Computed values

Q: What does PBEsol give for tetragonal ZnAgCu in I4mm?
A: The ρ × λ parallel to the c axis is 9.103 10⁻¹⁶ Ω m².

Task: estimate the HISS result for tetragonal RuTi2 in I4/mmm.
Answer: electronic density of states near the Fermi level (within about 0.4 eV) 0.685 states/eV per atom and maximum zone-centre phonon frequency ω_max of the modelled cell 380.9 cm^-1

When unstrained SrFeO3 (Pm-3m) is measured, the saturation moment per atom is 0.7 μB (in a saturating field, 4 K, pulsed-field magnetization along [111]).
Q: What does TM give for cubic perovskite SrFeO3 (+1.5% axial strain in the [001] direction)?
A: The net magnetization is 0.69 μB per atom.

Task: estimate the PBEsol result for monoclinic In2GeBr2I2 in C2/m (remark: without LO-TO splitting).
Answer: top zone-centre optical mode 141 cm^-1

Q: What does PET-OMat-S (machine-learned potential) give for orthorhombic K4Na2Li2TeSe3 in Fmm2?
A: The formation energy from the elements is -1.11 eV per atom.

Q: What does rVV10 give for Sn4Si3GeSe12 in P1?
A: The volume is 28.1 Å3/atom.

Q: What does PET-OMat-S (machine-learned potential) give for rhombohedral InAlN2 in R3m (biaxially strained by +1.6% in the (10-10) plane, cell otherwise fixed)?
A: The strain energy per atom is 7.557 meV per atom and the average in-plane stress (σ_xx + σ_yy)/2 (tensile > 0) is 5.539 GPa.

Q: What does GFN1-xTB (tight binding) give for trigonal Zr3SSe5 in P3m1 (biaxial ε_∥ = +1%, (0001) plane) (remark: doubtful: it relaxed to a cell whose proportions differ from the given one's by over 8%)?
A: The lowest Γ-point phonon frequency excluding acoustic modes (imaginary reported as negative) is 19.76 cm^-1.